Compound  Symmetry  Case  Method  Remark  Result  experiment
ScHfAu4  P4/mmm  (110) facet, 7.5 Å film  DFT-HSE06  -  work function 4.5 eV  -
Ta3Al2  P4/mbm  (100) facet, 10.4 Å film  HISS+SOC  -  calculated band gap 0.0 eV  -
filled beta-manganese Mo3Co2N  -  neutral Mo-site vacancy, 24-atom cell  HSE12s  -  net spin moment of the cell 16.11 μB; largest spin moment on one atom 2.496 μB  -
ordered W0.5Mo0.5S0.5Se1.5  P2/m  nanosheet, 1 layer  HSE06+D3  -  calculated band gap 2.1 eV  -
NbMoWSe6  Cm  -  vdW-DF2  -  density of states within about 0.4 eV of the Fermi level 0.413 states/eV per atom  -
HfCo2Al  Fm-3m  neutral Hf-site vacancy, 32-atom cell, from the pure elements  DFT-PBEsol  -  defect formation energy 4.1 eV  -
ZrZn3  P63/mmc  -  DFT-r2SCAN  -  density of states within about 0.2 eV of the Fermi level 0.382 states/eV per atom  -
ordered LaIr2Sb0.5As1.5  P-4m2  neutral Sb-on-As antisite (5-fold site), 30-atom cell, from the pure elements  DFT-PBEsol  -  defect formation energy 0.4 eV  -
Ti8C4NO3  R-3m  neutral N-on-C antisite (site 2 of 2), 32-atom cell, from the pure elements  SevenNet-0 (machine-learned potential)  -  defect formation energy -1.4 eV  -
ThOsSi3  I4mm  Ge substituting for Si (5-fold site), 6.67% Ge  mBEEF  -  density of states within about 0.4 eV of the Fermi level 0.347 states/eV per atom  -
RbC2O2  P-1  substitutional As on the C site, 1 in 12  DFT (LDA)  doubtful: it includes the strain energy of another functional's geometry  substitution energy 2.1 eV  -
Sc2CF2  P-3m1  -  rVV10  doubtful  hole mass (harmonic mean over directions) 1.079 m_e  -
FePt3  P6_3/mmc  (10-10) facet, 9.5 Å film  DFT-HSE06  -  net moment 1.3 μB per atom  -
La2TeH4  R-3m  substitutional P on the Te site, 14.3% P  rev-vdW-DF2+SOC  -  net spin moment of the cell 0.916 μB; largest spin moment on one atom 0.191 μB; largest orbital moment on one atom, in size 0.060 μB  -
SrZnBiH  P3m1  neutral H vacancy, 36-atom cell, from the pure elements  r2SCAN+SOC  doubtful: it includes the strain energy of another functional's geometry  defect formation energy 0.8 eV  -
Sc4ZnS2  P2_1/m  substitutional Cl on the S site, 1 in 8  r2SCAN+D3(BJ)-ATM  -  density of states within about 0.4 eV of the Fermi level 0.629 states/eV per atom  -
MnCoAl  P4/nmm  -  PBEsol+DMFT  -  largest lasting moment of a d shell in the paramagnet 0.695 μB; largest instantaneous moment of a d shell 2.013 μB; mass enhancement of the quasiparticles 2.174  -
CrNi6Sb  P4/mmm  neutral Ni-site vacancy (next to 4 Cr and 8 Ni), 32-atom cell  DFT-r2SCAN  -  mean outward shift of the defect site's first shell of neighbours -0.027 Å; largest shift of a host atom 0.031 Å  -
Zr2ScIr6Co3  C2/m  -  BEEF-vdW  -  net moment 0.1 μB per atom  -
rock-salt SrO  Fm-3m  substitutional In on the Sr site, 1 in 16  DFT-PBEsol  -  substitution energy 4.1 eV  -
LiSeAsS  Cm  -  DFT-PBEsol  -  lattice constant a 5.330 Å; lattice constant b 5.295 Å; lattice constant c 5.561 Å  -
Hf5C3Si2  C2/m  neutral Si-site vacancy, 30-atom cell, from the pure elements  DFT-r2SCAN  -  defect formation energy 2.2 eV  -
CaNiGe  P4/nmm  substitutional In on the Ge site, 1 in 8  DFT-PBEsol  -  density of states within about 0.4 eV of the Fermi level 0.697 states/eV per atom  -
SbAlTe3  P2_1/m  (010) facet, 8.1 Å film  SCAN  -  ionization potential 5.5 eV  -
Pd6SnTe2  I4mm  -  DFT-r2SCAN  -  lattice constant a 4.056 Å; lattice constant c 20.78 Å; density 9.837 g/cm³; mean distance to the nearest neighbour 2.704 Å; shortest distance between two atoms 2.618 Å  Pd6SnTe2 (kojonenite, I4/mmm): density 10.07 g/cm³ (calculated from X-ray cell)
Sn2CdTe3  Fmmm  -  DFT-r2SCAN  -  volume 31 Å³ per atom  -
skippenite (Bi2Se2Te)  -  substitutional S on the Se site, 1 in 14  r2SCAN+D3(BJ)  -  lattice constant a 4.229 Å; lattice constant c 29.93 Å; mean distance from the doped site to its 3 nearest neighbours 2.750 Å; change in volume per atom -0.414 %  -
Li2CO3  P6_3/mcm  substitutional Mg on the Li site, 1 in 12  DFT-HSE06  -  calculated widest gap near the Fermi level 5.429 eV; calculated gap between filled and empty levels 0.000 eV  undoped Li2CO3 (C2/c): optical gap 7.5 eV (roughly, between 7.1 and 7.6 eV by the onset's assumed shape, at 295 K, by reflection electron energy loss spectroscopy)
GaN  -  substitutional vanadium on the Ga site, 1 in 24  DFT-PBEsol  doubtful: two programs disagree under PBEsol  largest spin moment on one atom 1.443 μB  -
Rb2WF4Cl2  C2/m  I substituting for Cl, 1 in 8  optPBE-vdW  -  density of states within about 0.4 eV of the Fermi level 0.758 states/eV per atom  -
CoNi2Ga6  P-3m1  substitutional Au on the Ni site, 1 in 8  DFT-HSE06  -  density of states within about 0.4 eV of the Fermi level 0.387 states/eV per atom  -
Hf3Zr3TaN8  R-3m  neutral Ta-on-Hf antisite, 30-atom cell, from the pure elements  DFT-PBEsol  -  defect formation energy 1.5 eV  -